WC predicts that BaCu2O2 (I41/amd) has a mean atomic volume of 16 Å^3/atom. In the lab, BaCu2O2 (I41/amd) shows a volume of 16.48 Å³/atom (diffraction). LDA predicts that InGa3P3Sb (P3m1) ((11-20) biaxial strain, ε = -0.8%) has a mean atomic volume of 23 Å^3/atom. MACE-MPA-0 (machine-learned potential) predicts that YCoBN (P4/nmm) has a mean atomic volume of 11 Å^3/atom. HSE06 gives Sc4IrAg3 (P4/mmm) a mean atomic volume of 19 Å^3/atom. PBEsol gives NaLiSe (P4/nmm) a mean atomic volume of 20 Å^3/atom. WC predicts that Sr3SeTe2 (P-3m1) has a mean atomic volume of 34 Å^3/atom. HSE06+D3(BJ) predicts that AsP (P-3m1) (remark: doubtful: it relaxed to a cell whose proportions differ from the given one's by over 8%) has a mean atomic volume of 20 Å^3/atom. PET-OMat-S (machine-learned potential) predicts that TaPt (P4/nmm) has a mean atomic volume of 17 Å^3/atom. HSE12s gives delafossite CuGaO2 (R-3m) a mean atomic volume of 11 Å^3/atom. Experimentally, it has a volume of 11.32 Å³/atom (diffraction). SevenNet-l3i5 (machine-learned potential) gives BaCo2Cu (Cm) a mean atomic volume of 20 Å^3/atom. MEAM (force field) predicts that L12 TiAl3 (Pm-3m) (+0.5% [110] uniaxial strain) has a mean atomic volume of 16 Å^3/atom. vdW-DF-cx predicts that CaAgAsO4 (I-4) (remark: doubtful: it relaxed to a cell whose proportions differ from the given one's by over 8%) has a mean atomic volume of 18 Å^3/atom. r²SCAN predicts that SrCaI4 (Cmmm) has a mean atomic volume of 46 Å^3/atom. r2SCAN+SOC predicts that YHfSb (P4/nmm) has a mean atomic volume of 25 Å^3/atom. HSE06 predicts that Li2RaGeSe4 (I-42m) ((001) biaxial strain, ε = +0.8%) has a mean atomic volume of 27 Å^3/atom. r²SCAN gives Sc2S3 (Fddd) a mean atomic volume of 21 Å^3/atom. PET-OMAD-S (machine-learned potential) predicts that MoCu3 (P4/mmm) has a mean atomic volume of 12 Å^3/atom. r2SCAN+rVV10 predicts that AlGeTe3 (P-31m) has a mean atomic volume of 30 Å^3/atom. r2SCAN+D3(BJ)-ATM predicts that SrInAlTe4 (P4/nbm) has a mean atomic volume of 35 Å^3/atom. LDA predicts that Cs2HgFBr3 (Immm) has a mean atomic volume of 32 Å^3/atom. HSE06 predicts that PdNiAgIn2 (P3m1) has a mean atomic volume of 18 Å^3/atom. LDA gives MoO3 (Pnna) a mean atomic volume of 13 Å^3/atom. As measured, MoO3 (Pnma) has a volume of 12.69 Å³/atom (diffraction). GFN1-xTB (tight binding) gives 2H-Si0.5Ge0.5 (under 6 GPa pressure) a mean atomic volume of 22 Å^3/atom. BEEF-vdW gives Ta2Nb2AsN3 (Pmm2) (+0.8% biaxial strain in the (001) plane) a mean atomic volume of 13 Å^3/atom.